Mg2Pd3In in R-3m by HSE06 (remark: without LO-TO splitting) -> highest Γ-point phonon frequency 294 1/cm
NbAl in Fd-3m by HSE12 -> DOS within ~0.2 eV of EF 0.381 states/eV per atom
cobalt gallium germanide (CoGaGe) in F-43m, No. 216 by HISS (remark: without LO-TO splitting) -> highest Γ-point phonon frequency 242 1/cm
CaSiN2 (calcium silicon nitride) in I-42d, No. 122, at 15 GPa by r2SCAN -> softest optical mode frequency at q = 0 (negative if unstable) 217.0 1/cm, mean high-frequency relative permittivity 4.712, static refractive index n(0) averaged over directions 2.171, linear birefringence (e-ray index minus o-ray index) -0.072
FeCo2Ga in Fm-3m by HSE06 -> V/N 12 Å³/atom; vs experiment: volume = 11.80 Å³/atom (diffraction)
calcium gold arsenide (CaAuAs) in P-6m2, No. 187 by MN12-SX -> DOS within ~0.2 eV of EF 0.168 states/eV per atom, mean carrier speed at the Fermi energy 4.960 10⁵ m/s
SrCuZn2In in Imm2 by HSE06 -> calculated Eg 0.0 eV
MgZn3S3Se in Amm2, -1% biaxial strain in the (001) plane by r2SCAN (remark: without LO-TO splitting) -> highest Γ-point phonon frequency 358 1/cm
InGa5P5Sb in P3m1, No. 156, in the InGa5As5Sb lattice by r2SCAN (remark: without LO-TO splitting) -> highest Γ-point phonon frequency 338 1/cm
TeS2 (tellurium disulfide) in C2, No. 5, at 4 GPa by rev-vdW-DF2 -> V/N 22 Å³/atom
Ag2H6N2IBr in Pm by MACE-MPA-0 (machine-learned potential) -> formation energy from the elements -0.5 eV/atom
strontium lithium oxide (SrLiO2) in P4/mmm, No. 123 by AM05 -> calculated Eg 0.0 eV